First-principles data

When AlInO2Cl2 (Pmm2) is calculated with LDA (remark: doubtful: the cell and its end members may not have kept one structure), the energy of mixing ΔE_mix (reference states: InOCl and AlOCl, both in space group Pmmn) is 82.69 meV/atom. When monoclinic ordered Mg0.5Zn0.25Cd0.25Se (Cm) is calculated with r2SCAN-L, the mean atomic volume is 26 Å³/atom. When Ba2ScSbO6 (Fm-3m) (+2.25% biaxial strain in the (001) plane, other dimensions held) is calculated with GGA-PBEsol, the lowest Γ-point phonon frequency excluding acoustic modes (imaginary reported as negative) is 91.00 1/cm, the orientationally averaged electronic relative permittivity εr,∞ is 4.646, the n∞ (orientational average) is 2.155 and the birefringence n∥ − n⊥ relative to the optic axis is 0.006. We ran r²SCAN on Au2Al2Se3Te (C2) (at 4 GPa) (remark: without LO-TO splitting) and found that its highest phonon wavenumber at q = 0 (without LO–TO splitting) is 385 1/cm. When Nb1 O4 Sc1 (P2/c) is measured, the optical gap is 4.8 eV (from a fit with excitons, not a Tauc plot, at room temperature, by diffuse reflectance, on a powder). When cubic Nb1 O4 Sc1 (F-43m) is calculated with r²SCAN, the calculated minimum direct band gap is 4.930 eV. We ran r²SCAN on orthorhombic Be1 Cd1 S1 Se1 (Pmn21) and found that its lowest Γ-point phonon frequency excluding acoustic modes (imaginary reported as negative) is 46.47 1/cm, its orientationally averaged electronic relative permittivity εr,∞ is 5.625 and its n∞ (orientational average) is 2.372. When tetragonal Cd1 Sb2 (P43212) is calculated with PET-OMAD-S+D3(BJ) (machine-learned potential) (remark: without LO-TO splitting), the highest phonon wavenumber at q = 0 (without LO–TO splitting) is 191 1/cm. We ran HSE12 on rhombohedral ordered Sn0.25Si0.25Ge0.5 (R3m) (remark: doubtful) and found that its calculated energy gap is 0.5 eV.